Computed values

According to vdW-DF2, Ni3Sn-type lanthanum trialuminide (space group P6_3/mmc) has an a-axis length of 6.878 Å and a lattice parameter c of 4.628 Å. When it is measured, a = 6.667, c = 4.616 Å (Ni3Sn type, X-ray powder diffraction). At the r2SCAN0 level, half-Heusler ZrCoSb shows a single-crystal elastic constant C33 of 326 GPa, a single-crystal elastic constant C44 of 81.2 GPa and a single-crystal elastic constant C66 of 81.2 GPa. At the DFT (r2SCAN) level, LiMgPO4 (space group Pnma) shows a cohesive energy (Ec) of 5.35 eV per atom. According to optB86b-vdW, aluminum nitride (space group F-43m) has a mean atomic volume of 10.6 A^3/atom. As measured, AlN (P63mc) has a volume of 10.43 Å³/atom (diffraction). At the HSE06+D3 level, orthorhombic ruthenium sesquisilicide shows a calculated VBM–CBM gap of 1.12 eV. Experimentally, it has a band gap of 0.7 eV (orthorhombic, resistivity vs temperature). According to r2SCANh, C14 Laves phase TaFe2 has an a-axis length of 4.911 Å and a lattice parameter c of 7.957 Å. When TaFe2 (P63/mmc) is measured, a = 4.81, c = 7.85 Å (hexagonal). According to r2SCANh, γ-TiAl (space group P4/mmm) has an a-axis length of 2.813 Å and a lattice parameter c of 4.105 Å. Measurements on TiAl (tetragonal P4/mmm) find a = 2.831, c = 4.067 Å (phase in multiphase Ta-doped Ti-Al alloy, XRD Rietveld refinement). According to vdW-DF3-opt2, Tl2TeBr6 (space group P4/mnc) has an a-axis length of 7.265 Å and a lattice parameter c of 11.045 Å. When it is measured, a = 7.468, c = 10.682 Å (diffraction). According to rVV10, rock-salt VN (space group Fm-3m) has a spin moment at the V site of 0.46 Bohr magnetons. According to LAK, B2 ScRh (space group Pm-3m) has a mean atomic volume of 17.2 A^3/atom. Measurements on it find a volume of 16.45 Å³/atom (diffraction). According to PBE+U, melonite (nickel ditelluride) has a longitudinal elastic wave velocity of 3.15 km s⁻¹, a vT of 1.51 km s⁻¹ and a Debye temperature θD of 162 K. At the LAK level, gamma'-molybdenum monocarbide shows a bulk modulus B0 of 331 GPa. At the DD-RSH-CAM with spin-orbit coupling level, the barium gallium tin selenide Ba4Ga4SnSe12 (space group P-42_1c) (r2SCAN+rVV10 optimized structure) shows a calculated Eg (direct) of 2.82 eV. Measurements on it find a band gap of 2.16 eV (tetragonal). According to r2SCAN0, CePO4 (space group P21/c) has a bulk modulus B0 of 125 GPa. Experiment gives it a bulk modulus of 121 GPa (polycrystal). At the r2SCAN+rVV10 level, GdCd4O(BO3)3 (space group Cm) shows a calculated Eg (direct) of 2.72 eV. At the r2SCANh level, cubic gallium phosphide shows an ε∞ of 8.89. When it is measured, the electronic permittivity is 9.1 (300 K).